OFR2 run on MoCo3 (Pm-3m) finished: DOS within ~0.2 eV of E_F = 0.605 states/eV per atom, average Fermi velocity = 2.727 10⁵ m/s, near-E_F spin polarization = -10.80 %, largest on-site spin moment = 0.369 μ_B
PBEsol run on MgZnSe2 (P3m1) finished: bulk modulus = 55 GPa
Stillinger-Weber (force field) run on Cd3SeS2 (Cmc2_1) finished: volume per atom = 25.8 Å³/atom
r2SCAN run on Ta8AlGaGe2 (P422) finished: volume per atom = 16.8 Å³/atom
PET-MAD-S 1.6 (machine-learned potential) run on magnesium molybdate (I4_1/a) finished: c11 = 198.7 GPa, c12 = 118.3 GPa, c13 = 73.39 GPa, c33 = 112.3 GPa, c44 = 16.26 GPa
OFR2 run on Ta2WCN2 (Amm2) (remark: doubtful: it includes the strain energy of another functional's geometry) finished: E_form = -0.98 eV/atom
LDA run on gamma-iron disilicide, +1% biaxial strain in the (111) plane finished: min. optical phonon freq. at Γ (imag. as negative) = 308.2 1/cm
PBEsol run on Sr2La2O2Te3 (C2/m) finished: electron effective mass m* = 0.46 m_0
HSEsol+SOC run on Pd3Cu (P6_3/mmc) finished: bulk modulus = 187 GPa
HSE06 run on AgCuIn (I4mm) finished: volume per atom = 17.2 Å³/atom
HISS run on Sc3Ir2Cu (P4/mmm) (remark: doubtful) finished: DOS within ~0.2 eV of E_F = 0.286 states/eV per atom
PBEsol run on Hf3SiO8 (I-42m) finished: min. optical phonon freq. at Γ (imag. as negative) = 88.71 1/cm
HSE06 run on GeSn6C (P3m1), -1.2% biaxial strain in the (0001) plane finished: DOS within ~0.2 eV of E_F = 0.226 states/eV per atom, elastic strain energy = 2.652 meV atom⁻¹, average in-plane normal stress (+ tensile, − compressive) = -1.326 GPa
AM05 run on BaSrRh2Co2As4 (C222) (remark: doubtful: it includes the strain energy of another functional's geometry) finished: E_form = -0.69 eV/atom
r2SCAN run on Hf3TiIr4 (Imm2), -0.5% biaxial strain in the (100) plane (remark: without LO-TO splitting) finished: highest Γ-point phonon frequency = 241 1/cm
LDA run on WMnCrAl (F-43m) finished: magnetization M = 0.43 μB/atom
MACE-MPA-0 (machine-learned potential) run on strontium diphosphate (C2/m) finished: E_form = -2.91 eV/atom
HSE06 run on BeZn4SeTe4 (Imm2), +1% biaxial strain in the (100) plane finished: calculated VBM–CBM gap = 2.28 eV
r2SCAN run on AgCuZnPbSe4 (I-4) finished: mass per unit volume = 6.195 g/cm3, mean NN distance = 2.480 Å, lattice constant a = 5.910 Å, length of lattice vector c = 11.66 Å, mean bond length between the Pb site and its 4 nearest neighbours = 2.729 Å
rSCAN run on Ru2PtNi (Pmm2) finished: DOS within ~0.2 eV of E_F = 1.002 states/eV per atom, average Fermi velocity = 3.779 10⁵ m/s
PBEsol+SOC run on hafnium indium carbide (R-3m) finished: DOS within ~0.2 eV of E_F = 0.245 states/eV per atom, average Fermi velocity = 6.052 10⁵ m/s
PET-OMat-S (machine-learned potential) run on MgCuSn (F-43m) finished: E_form = -0.19 eV/atom
OFR2 run on NbPtCu2 (P4/mmm) finished: volume per atom = 14.2 Å³/atom
MS-B86bl run on CdHfN2 (I-42d) (remark: doubtful) finished: m_h* (harmonic average over directions) = 0.997 m_0
r2SCAN run on B2 ScRu (Pm-3m) finished: volume per atom = 16.4 Å³/atom; vs measured: volume = 16.43 Å³/atom (diffraction)
MACE-MPA-0 (machine-learned potential) run on Ga2Al3N5 (R3m) finished: bulk modulus = 179 GPa
HSE06 run on WInO4 (C2/m) finished: calculated VBM–CBM gap = 1.84 eV
HSE06 run on Ta2CSn (R-3m) finished: DOS within ~0.2 eV of E_F = 0.450 states/eV per atom, average Fermi velocity = 6.551 10⁵ m/s
LDA run on TiRhBi (F-43m) finished: m_h* (harmonic average over directions) = 0.620 m_0, VRH shear modulus G = 45.37 GPa, Hill-averaged Young's modulus = 123.6 GPa, c11 = 213.1 GPa, c12 = 117.1 GPa
PET-OMAD-S (machine-learned potential) run on TiIrRhCu (F-43m) finished: min. optical phonon freq. at Γ (imag. as negative) = 163.1 1/cm
HSE06 run on Zn5STe4 (I-4) finished: min. optical phonon freq. at Γ (imag. as negative) = 66.55 1/cm
PET-OMAD-S (machine-learned potential) run on lanthanum aluminum germanide (I4_1md) finished: c44 = 45.89 GPa, polycrystalline Poisson's ratio ν (Hill average) = 0.265, isotropic aggregate V_P = 4.713 km/s, S-wave velocity of the polycrystalline material = 2.667 km/s, θ_D^el = 310.9 K; vs measured: Debye temperature = 436 K (LaPtSi-type tetragonal, calorimetric, heat capacity)